DFT results

Crystal	Space group	Case	observed	Theory	Remark	Result
Sn2GeSiO8	Cmm2, no. 35	-	-	LDA	doubtful: it includes the strain energy of another functional's geometry	formation energy -2.22 eV per atom
WSeTe	P-6m2	-	-	GGA-PBEsol	-	theoretical smallest direct gap 0.569 eV
W2MoVS8 (tungsten molybdenum vanadium sulfide)	Pmm2, no. 25	(010) biaxial strain, ε = -3%	-	GFN1-xTB (tight binding)	-	density of states within about 0.4 eV of the Fermi level 0.341 states/eV per atom; energy relative to the unstrained cell 17.62 meV/atom; mean in-plane stress, positive in tension -6.117 GPa
intermetallic AgIn2Sn2	Fmm2, no. 42	-	-	optB88-vdW	doubtful: it includes the strain energy of another functional's geometry	formation energy 0.10 eV per atom
ScAlO3	R32	+2% biaxial strain in the (0001) plane	-	GGA-PBE	-	theoretical band gap 3.99 eV
lead metastannate (PbSnO3)	Amm2, no. 38	-	-	LDA	-	mean electron effective mass 0.28 electron masses
TaNb3V2N6 (tantalum niobium vanadium nitride)	P3m1, no. 156	+1.5% (0001) biaxial strain, out-of-plane dimension fixed	-	LDA	-	density of states within about 0.4 eV of the Fermi level 0.202 states/eV per atom
TaVO5 (tantalum vanadium oxide)	P2/m, no. 10	-	-	MS2	-	theoretical smallest direct gap 0.897 eV
TaW2MoTe8 (tantalum tungsten molybdenum telluride)	Pmm2, no. 25	-	-	PET-OMat-S (machine-learned potential)	doubtful: it includes the strain energy of another functional's geometry	formation energy -0.19 eV per atom
Al2NP	R3m, no. 160	-	-	GGA-PBE	doubtful: it includes the strain energy of another functional's geometry	formation energy -0.64 eV per atom
B2 NiMn	Pm-3m	-	volume = 13.23 Å³/atom (diffraction)	GGA-PBEsol	-	volume 11.8 Å³ per atom
InGaPAs	R3m	-1% biaxial strain in the (0001) plane	-	GGA-PBE	-	theoretical smallest direct gap 0.192 eV
HfSnO4 (hafnium tin oxide)	Cmmm, no. 65	(001) biaxial strain, ε = +2%	-	LDA	-	static dielectric constant 18.0
CdSnZnO3 (cadmium tin zinc oxide)	Pmm2, no. 25	-	-	HSE06@PBE	-	theoretical band gap 1.11 eV
SnSi5C6	P3m1, no. 156	(0001) biaxial strain, ε = -4.5%	-	GGA-PBE	-	volume 10.5 Å³ per atom
Ge5Si6C5	Cm, no. 8	12 GPa	-	LDA	-	density of states within about 0.4 eV of the Fermi level 0.202 states/eV per atom